First-principles data

r2SCAN+rVV10 gives HfMoSb4 (Cm) an atomic volume of 22.8 Å3/atom.
r2SCAN+rVV10 gives GaTeI (Pmn21) an atomic volume of 34.8 Å3/atom.
r2SCAN+rVV10 gives Cs2HfTe3 (Cmcm) an atomic volume of 43.8 Å3/atom.
r2SCAN+rVV10 predicts that Rb₄(N₃)₃I (I4/mmm) has an atomic volume of 21.9 Å3/atom.
HSE predicts that KF₃ (R3̄m) has an atomic volume of 21.8 Å3/atom.
r2SCAN+rVV10 gives Cd₂SbI (P4̄m2) an atomic volume of 36.9 Å3/atom.
r2SCAN+D4 predicts that molybdic oxide (C222₁) has an atomic volume of 16.5 Å3/atom. In experiments on MoO3 (Pnma), the volume is 12.69 Å³/atom (diffraction).
r2SCAN+rVV10 predicts that YInSe₂ (R3̄m) has an atomic volume of 28.0 Å3/atom.